crystal, space group, system, theory, remark, result, experiment
Ag₂BaS₂, "I4/mmm, No. 139", -, r2SCAN, -, formation energy -1.04 eV per atom, -
Hf2VCN2, P3m1, -, PBEsol, -, density of states within about 0.2 eV of the Fermi level 0.384 states/eV per atom; shear modulus (Hill average) 178.7 GPa; Young's modulus (Hill average) 438.9 GPa; elastic constant C11 492.2 GPa; elastic constant C12 131.5 GPa; elastic constant C13 176.3 GPa, -
zincblende aluminium arsenide, "F-43m, No. 216", +3% axial strain in the [001] direction, GFN1-xTB (tight binding), -, lowest optical phonon at the zone centre (negative if imaginary) 331.0 cm⁻¹, -
CsCl-type ruthenium monosilicide, "Pm-3m, No. 221", -, MS2, -, volume 12.3 Å³ per atom, -
α-hafnium metal, -, -, PBE, -, density of states within about 0.2 eV of the Fermi level 0.787 states/eV per atom; mean Fermi velocity 3.713 10⁵ m/s, -
AlB2-type scandium diboride, "P6/mmm, No. 191", +1.5% shear deformation between [11-20] and [1-100], LDA, -, density of states within about 0.2 eV of the Fermi level 0.305 states/eV per atom; mean Fermi velocity 6.040 10⁵ m/s; energy relative to the unstrained cell 1.624 meV/atom; shear stress 3.641 GPa, -
wurtzite boron nitride, -, -, HSE06, -, calculated smallest direct gap 9.966 eV, "BN (hexagonal (h-BN), P63/mmc): smallest direct gap 6.4 eV (film, 300 K, photocurrent spectroscopy)"
InAl2PAs2, I-4m2, -, PBEsol, doubtful, mean electronic relative permittivity 10.40; mean lattice thermal conductivity at 300 K 16.67 W/(m K); lattice thermal conductivity across the c axis at 300 K 19.68 W/(m K); lattice thermal conductivity along the c axis at 300 K 10.65 W/(m K); mean lattice thermal conductivity at 300 K with a single isotope of each element 16.70 W/(m K); long-wavelength refractive index (mean over directions) 3.225, -
ordered TaAs₀.₅P₀.₅, "Pc, No. 7", -, PET-OMAD-S (machine-learned potential), -, formation energy -0.80 eV per atom, -
GaBPSb, "P3m1, No. 156", -, LDA, -, calculated smallest direct gap 1.016 eV, -
hexagonal lanthanum oxysulphide, "P-3m1, No. 164", +4.5% (0001) biaxial strain, PBEsol, -, strain normal to the (0001) plane -3.961 %, -
Ba2ClF3, Pn-3m, -, PBE0@PBE, -, calculated band gap 8.39 eV, -
zincblende cadmium(II) telluride, -, +2% (001) biaxial strain, LDA, without LO-TO splitting, highest zone-center phonon 146 cm⁻¹, unstrained CdTe (F-43m): highest zone-centre phonon 141 cm⁻¹ (Raman scattering)
Nb₂WTa, "Fm-3m, No. 225", -, r2SCAN, -, formation energy -0.01 eV per atom, -
WZrSi₂, "P-6m2, No. 187", -, PET-OMat-S (machine-learned potential), without LO-TO splitting, highest zone-center phonon 445 cm⁻¹, -
NbRh3, Pm-3m, -, PET-MAD-S 1.6 (machine-learned potential), -, shear modulus (Hill average) 134.6 GPa; Young's modulus (Hill average) 339.9 GPa; elastic constant C11 368.5 GPa; elastic constant C12 174.2 GPa; elastic constant C44 167.4 GPa; Poisson's ratio (Hill average) 0.263, -
Nb₂TaWC₄, "P4/mmm, No. 123", -, MACE-MPA-0 (machine-learned potential), -, bulk modulus 369 GPa, -
ordered Cd₀.₅Hg₀.₅Se, "P-4m2, No. 115", -, PET-OMAD-S (machine-learned potential), -, lowest optical phonon at the zone centre (negative if imaginary) 25.66 cm⁻¹, -
ordered Sc₀.₅In₀.₅N, "R3m, No. 160", under 2.5 GPa pressure, PBEsol, -, lowest optical phonon at the zone centre (negative if imaginary) 103.9 cm⁻¹; mean lattice thermal conductivity at 300 K 62.66 W/(m K); lattice thermal conductivity across the c axis at 300 K 74.83 W/(m K); lattice thermal conductivity along the c axis at 300 K 38.30 W/(m K); mean lattice thermal conductivity at 300 K with a single isotope of each element 62.96 W/(m K), -
ZnBa₂TeO₆, "Fm-3m, No. 225", -, HSE06@PBE, -, calculated smallest direct gap 2.448 eV, -
face-centered cubic palladium, -, -, r2SCAN, doubtful, density of states within about 0.4 eV of the Fermi level 1.578 states/eV per atom, -
IrNb, "P4/mmm, No. 123", -, PBEsol, -, "resistivity times mean free path, ρλ (mean over directions) 5.719 10⁻¹⁶ Ω m²; resistivity times mean free path, ρλ (in the basal plane) 5.571 10⁻¹⁶ Ω m²; resistivity times mean free path, ρλ (along c) 6.040 10⁻¹⁶ Ω m²; Poisson's ratio (Hill average) 0.316; longitudinal speed of sound in a polycrystal 5.373 km/s; transverse speed of sound in a polycrystal 2.786 km/s", -
sodium azide, "R-3m, No. 166", R-3m starting geometry, WC, -, formation energy -0.13 eV per atom, "formation enthalpy 21.3 kJ/mol, or 0.0552 eV per atom (at 298 K)"
B4PN3, P-43m, -, LDA, -, volume 7.1 Å³ per atom, -